DFT results

Formula, Space group, lab value, Theory, Remark, Volume per atom [A^3/atom]
Zr3FeAl3Si2, P-62m, -, r²SCAN, -, 16
BeZn2CdSeTe3, "Cm, monoclinic", -, r²SCAN, -, 27
manganese silicide Mn3Si, "R-3m, rhombohedral", Mn3Si (Fm-3m): volume = 11.67 Å³/atom (diffraction), r²SCAN, -, 12
Ca3PbCu4As4F4, "I4mm, tetragonal", -, GGA-PBEsol, -, 17
Ba2SnBi2 intermetallic, "Cmc2_1, orthorhombic", -, PET-MAD-S 1.6 (machine-learned potential), -, 41
calcium zinc nitride Ca2ZnN2, "I4/mmm, tetragonal", volume = 16.26 Å³/atom (diffraction), LDA, -, 15
RuNi3Cu2, P3m1, -, r²SCAN, doubtful, 12
La3Rh2NiSn3 intermetallic, "P-62m, hexagonal", -, r²SCAN, -, 23
cadmium gallium tin oxide CdGa2SnO6, "C2/c, monoclinic", -, GGA-PBEsol, -, 14
niobium manganese germanide Nb2Mn3Ge, "P6_3/mmc, hexagonal", -, r²SCAN, -, 14
PbGeTeO6, "P312, trigonal", -, r²SCAN, -, 14
Nb4Co3Ni3Al2, Pm, -, r²SCAN, -, 13
ordered NbRhAs0.5P0.5, "P2_1/m, monoclinic", -, GGA-PBEsol, -, 15
barium strontium titanium oxide Ba5SrTiO8, "Immm, orthorhombic", -, HSE, -, 19
Sr5Sb4O15, P-3m1, -, HSE, -, 13
nickel silicide Ni2Si, "Pmmn, orthorhombic", Ni2Si (P63/mmc): volume = 10.51 Å³/atom (diffraction), r²SCAN, -, 11
iron germanide FeGe2, "P4_2/mnm, tetragonal", -, PET-OMat-S (machine-learned potential), -, 17
InAu2SnBi, C2/m, -, GGA-PBEsol, -, 25
ordered Cs0.25K0.75HfTe2, "R3m, rhombohedral", -, HSE, -, 32
TiCo3Al2 intermetallic, "P4/mmm, tetragonal", -, GGA-PBEsol, -, 12
Cu3AuIn8 intermetallic, "P422, tetragonal", -, PET-MAD-S 1.6 (machine-learned potential), -, 20
V2PdAgS4, P-3m1, -, GGA-PBEsol, -, 16
Pt2AgZn2 intermetallic, "P4/mbm, tetragonal", -, GGA-PBEsol, -, 15
V8Au intermetallic, "I4/mmm, tetragonal", -, PET-OMat-S (machine-learned potential), -, 14